Calculated properties

According to GGA-PBEsol, Al5Sb2As3 (Cm) has a volume of 25.2 Å³ per atom. In the lab, HfCo (Pm-3m) shows a volume of 15.84 Å³/atom (diffraction). At the HSE06 hybrid DFT level, CsCl-type HfCo shows a volume of 16.5 Å³ per atom. According to r2SCAN meta-GGA, monoclinic Mn3MgOTe3 (C2) has a volume of 25.5 Å³ per atom. According to r2SCAN meta-GGA, Ta2Ni3Rh (R-3m) has a volume of 13.3 Å³ per atom.